Computed values

CrAl₂F₉ in P3̄m1
functional: r2SCAN meta-GGA
total magnetic moment per atom: 0.25 Bohr magnetons per atom

lead tellurite (PbTeO₃) in P2₁/m
functional: DFT (PBEsol)
remark: doubtful
conduction-band effective mass: 2.54 mₑ

TiZr3O8 in I4/mmm, on the lattice of HfZr3O8
functional: HSE06 hybrid DFT
computed Eg: 3.18 eV

Zr4V4W3Re in C2/m, +2% uniaxial strain along [100], other dimensions held
functional: DFT (PBE)
mean NN distance: 2.789 angstrom
shortest Re nearest-neighbour distance: 2.626 angstrom
maximum distance from Re to its first-shell neighbors: 2.652 angstrom

ordered In₀.₅Ga₀.₅P in Pmn2₁, +2% [100] uniaxial strain, lateral dimensions fixed
functional: DFT (PBEsol)
orientationally averaged effective hole mass (harmonic average): 0.165 mₑ
E_strain: 3.504 meV/atom
uniaxial tensile stress (negative in compression): 2.546 GPa

TaW₂N₃ in P6̄2c
functional: r2SCAN meta-GGA
remark: doubtful: it includes the strain energy of another functional's geometry
ΔEf: -0.58 eV atom⁻¹

cubic strontium cobaltite, ε_biax = +1% in the (001) plane
functional: DFT (PBEsol)
total magnetic moment per atom: 0.48 Bohr magnetons per atom
experiment: unstrained SrCoO3 (cubic perovskite, Pm-3m): saturation moment per atom 0.5 μB

tantalum tetratelluride (TaTe₄) in P4/mcc
functional: LAK
volume per atom: 32.0 Å³ per atom
experiment: TaTe4 (P4cc): volume 28.89 Å³/atom (diffraction)

MgO in Fm-3m, +1.5% uniaxial strain along [111]
functional: B3LYP
computed direct band gap: 6.506 eV
experiment: unstrained MgO (rock-salt, Fm-3m): band gap 7.8 eV (approximate)

Ga₆Se₇ in P2₁/m, under 8 GPa pressure
functional: DFT (PBEsol)
lattice constant a: 8.458 angstrom
unit cell dimension b: 3.712 angstrom
c lattice constant: 15.79 angstrom
density: 6.618 g/cm3
mean NN distance: 2.501 angstrom
shortest Se nearest-neighbour distance: 2.450 angstrom

Ba₂MnCoO₆ in P4/mmm
functional: revPBE
total magnetic moment per atom: 0.59 Bohr magnetons per atom

CdHgCl2Br2 in P21/m
functional: PBE+D3(BJ)
conduction-band effective mass: 0.35 mₑ

FeB-type titanium monosilicide in Pnma
functional: SevenNet-0 (machine-learned potential)
volume per atom: 14.9 Å³ per atom

AuScI₄ in C2/m
functional: PBE+D3(BJ)
orientationally averaged effective hole mass (harmonic average): 0.590 mₑ

Ta₅SiC₆ in P31m
functional: revTPSS
remark: doubtful: it includes the strain energy of another functional's geometry
ΔEf: -0.28 eV atom⁻¹

alpha-PbO in P4/nmm, -1.5% biaxial strain in the (001) plane, other dimensions held
functional: PET-OMat-S+D3(BJ) (machine-learned potential)
E_strain: 3.805 meV/atom
mean in-plane stress (negative in compression): -2.113 GPa